Calculated properties

Al (I4/mmm), (110) surface, 16.0 Å film by AM05 -> work function 4.05 eV; vs measured: Al (fcc, Fm-3m): work function = 4.28 eV ((110) face)
MgMnSi (P4/nmm), (100) surface, 7.6 Å film by DFT (r2SCAN) (remark: doubtful) -> work function 4.15 eV
SrPdNiGa5 (Imm2), (010) surface, 17.8 Å film by DFT (r2SCAN) -> work function 3.96 eV
cubic FeCaBa2O6(110) surface (Fm-3m), t_film = 8.7 Å by DFT (LDA) -> work function 5.09 eV